| Crystal | Space group | Functional | Volume [Å³/atom] | lab value |
|---|---|---|---|---|
| Ti4ON3 | Pm-3m, no. 221 | r2SCAN | 9.5 | - |
| NiF2 | Pbcn | r²SCAN+U | 10.9 | NiF2 (P42/mnm): volume 11.11 Å³/atom (diffraction) |
| YMoAlC | C2/m, no. 12 | r2SCAN | 16.2 | - |
| RbLi3TiS4 | P-1 | HSEsol | 21.5 | - |
| Fe15ScO24 | R-3, no. 148 | r²SCAN+U | 10.6 | - |
| Y5C | P63/mmc | r2SCAN | 28.4 | - |
| MgScTi3V3N8 | R-3m, no. 166 | r2SCAN | 9.5 | - |
| Bi2ZnZrO6 | P21 | r2SCAN | 13.4 | - |
| LaBiO2 | R-3m, no. 166 | r²SCAN+rVV10 | 20.2 | - |
| LiAlHO | Cm, no. 8 | r²SCAN+rVV10 | 9.6 | - |
| Zn4SbSe2Br | I-42m | r2SCAN | 25.4 | - |
| Cd3IrO6 | R-3, no. 148 | r2SCAN | 12.9 | - |
| Al6MoO12 | R-3, no. 148 | HSE06 | 8.8 | - |
| V2MoO5 | P-1, no. 2 | r²SCAN+U | 10.9 | - |
| TiCu3Si3 | C2/m, no. 12 | r2SCAN | 13.0 | - |
| Ca7La2TbYO9 | Cmmm, no. 65 | r²SCAN0 | 15.9 | - |
| B22C7 | P1 | r2SCAN | 7.0 | - |
| ZrN2O5 | P-1 | r²SCAN+rVV10 | 13.2 | - |
| PdSi3 | P63/mmc, no. 194 | r2SCAN | 15.9 | - |
| Ni3Fe3O8 | Imma, no. 74 | r²SCAN+U | 10.3 | - |
| AlSbSiO6 | P321, no. 150 | r²SCAN+rVV10 | 9.1 | - |
| molybdenum monoxide | I4/mmm, no. 139 | r2SCAN | 13.2 | - |
| BaRuO4 | I41/amd, no. 141 | r2SCAN | 17.1 | - |
| Y12Fe5Pb | Immm, no. 71 | LDA | 22.7 | - |
| TlTi2O2 | I4/mmm, no. 139 | r2SCAN | 14.7 | - |
| LaCoHf2N4 | P-3m1 | r2SCAN | 14.1 | - |
| Ta2Mn3Al | R-3m, no. 166 | r2SCAN | 14.4 | - |
| CuV8O20 | P2/m, no. 10 | r2SCAN | 12.4 | - |
| CuAuGe | Pnma, no. 62 | r2SCAN | 15.9 | - |
| Bi2IrVTe6 | P21, no. 4 | r²SCAN+rVV10 | 28.8 | - |
| Sb2As2Se3 | R-3m, no. 166 | r²SCAN+D4 | 25.6 | - |
| VBi3 | Cmce | r²SCAN+rVV10 | 26.6 | - |